{"compound": "BaCo2Ga9", "space_group": "P6/mmm", "method": "DFT (PBEsol)", "phonon-limited resistivity at 300 K [μΩ cm]": 21.7}
{"compound": "ε-niobium nitride", "method": "DFT (PBEsol)", "phonon-limited resistivity at 300 K [μΩ cm]": 17.1, "lab value": "NbN (phase not stated): resistivity 58 μΩ cm"}
{"compound": "thorium palladium silicide (Th2PdSi3)", "space_group": "P6/mmm", "method": "r2SCAN meta-GGA", "phonon-limited resistivity at 300 K [μΩ cm]": 43.5}
{"compound": "scandium lead nitride (Sc3PbN)", "space_group": "Pm-3m", "method": "DFT (PBEsol)", "phonon-limited resistivity at 300 K [μΩ cm]": 35.1}
{"compound": "RbReO3", "space_group": "Pm-3m", "method": "r2SCAN meta-GGA", "phonon-limited resistivity at 300 K [μΩ cm]": 7.4}
{"compound": "Zr2Zn3Ga3 intermetallic", "space_group": "Fmmm", "method": "r2SCAN meta-GGA", "phonon-limited resistivity at 300 K [μΩ cm]": 10.6}
{"compound": "BaPdBi intermetallic", "space_group": "P-6m2", "method": "r2SCAN meta-GGA", "phonon-limited resistivity at 300 K [μΩ cm]": 44.7}
{"compound": "NbPS", "space_group": "Immm", "method": "r2SCAN meta-GGA", "phonon-limited resistivity at 300 K [μΩ cm]": 98.3}
{"compound": "lithium palladium hydride (LiPdH2)", "space_group": "P4/mmm", "method": "r2SCAN meta-GGA", "phonon-limited resistivity at 300 K [μΩ cm]": 6.8}
{"compound": "magnesium platinum hydride (MgPtH)", "space_group": "P4/mmm", "method": "r2SCAN meta-GGA", "phonon-limited resistivity at 300 K [μΩ cm]": 6.1}
{"compound": "titanium tin sulfide (Ti5Sn3S)", "space_group": "P6_3/mcm", "method": "r2SCAN meta-GGA", "phonon-limited resistivity at 300 K [μΩ cm]": 71.8}
{"compound": "cesium iridium arsenide (CsIr2As2)", "space_group": "I4/mmm", "method": "DFT (PBEsol)", "phonon-limited resistivity at 300 K [μΩ cm]": 29.4}
{"compound": "molybdenum diarsenide (MoAs2)", "space_group": "C2/m", "method": "DFT (PBEsol)", "phonon-limited resistivity at 300 K [μΩ cm]": 51.7, "lab value": "resistivity 190 μΩ cm (monoclinic, single crystal, 300 K, four-point ac resistivity)"}
{"compound": "1T-nickel ditelluride", "method": "r2SCAN meta-GGA", "phonon-limited resistivity at 300 K [μΩ cm]": 26.1}
{"compound": "La4PSe3", "space_group": "I4/mmm", "method": "r2SCAN meta-GGA", "phonon-limited resistivity at 300 K [μΩ cm]": 20.2}
{"compound": "LiPt2In4 intermetallic", "space_group": "P4/mmm", "method": "DFT (PBEsol)", "phonon-limited resistivity at 300 K [μΩ cm]": 7.2}
{"compound": "ScAu4 intermetallic", "space_group": "I4/m", "method": "DFT (PBEsol)", "phonon-limited resistivity at 300 K [μΩ cm]": 9.7}
{"compound": "CrB-type vanadium monoboride", "method": "DFT (PBEsol)", "phonon-limited resistivity at 300 K [μΩ cm]": 9.1, "lab value": "resistivity 35 μΩ cm (CrB type)"}
{"compound": "LiGa2Al intermetallic", "space_group": "P4/mmm", "method": "r2SCAN meta-GGA", "phonon-limited resistivity at 300 K [μΩ cm]": 6.0}
{"compound": "cesium calcium palladium hydride (CsCaPd2H4)", "space_group": "P4/mmm", "method": "r2SCAN meta-GGA", "phonon-limited resistivity at 300 K [μΩ cm]": 7.1}
{"compound": "ReTc intermetallic", "space_group": "Pmma", "method": "DFT (PBEsol)", "phonon-limited resistivity at 300 K [μΩ cm]": 14.6}
{"compound": "Hf2Al3 intermetallic", "space_group": "Fdd2", "method": "r2SCAN meta-GGA", "phonon-limited resistivity at 300 K [μΩ cm]": 32.1}
{"compound": "ThPd3 intermetallic", "space_group": "Pm-3m", "method": "DFT (PBEsol)", "phonon-limited resistivity at 300 K [μΩ cm]": 22.6}
{"compound": "Li2IrPd intermetallic", "space_group": "P-6m2", "method": "DFT (PBEsol)", "phonon-limited resistivity at 300 K [μΩ cm]": 7.3}
{"compound": "zirconium lead selenide (Zr5Pb3Se)", "space_group": "P6_3/mcm", "method": "r2SCAN meta-GGA", "phonon-limited resistivity at 300 K [μΩ cm]": 52.1}
{"compound": "CaCoB4", "space_group": "Cmmm", "method": "DFT (PBEsol)", "phonon-limited resistivity at 300 K [μΩ cm]": 22.8}
{"compound": "rubidium iridium phosphide (RbIr2P2)", "space_group": "I4/mmm", "method": "r2SCAN meta-GGA", "phonon-limited resistivity at 300 K [μΩ cm]": 22.4}
{"compound": "LaZn2Ga2 intermetallic", "space_group": "I4/mmm", "method": "DFT (PBEsol)", "phonon-limited resistivity at 300 K [μΩ cm]": 16.1}
{"compound": "HfTiOs2 intermetallic", "space_group": "Fm-3m", "method": "DFT (PBEsol)", "phonon-limited resistivity at 300 K [μΩ cm]": 5.2}
{"compound": "lithium niobium boride (LiNbB4)", "space_group": "P6/mmm", "method": "DFT (PBEsol)", "phonon-limited resistivity at 300 K [μΩ cm]": 9.5}
{"compound": "ThSbTe", "space_group": "P4/nmm", "method": "DFT (PBEsol)", "phonon-limited resistivity at 300 K [μΩ cm]": 21.3}
{"compound": "lithium nickel hydride (Li2NiH4)", "space_group": "P4/mmm", "method": "DFT (PBEsol)", "phonon-limited resistivity at 300 K [μΩ cm]": 5.6}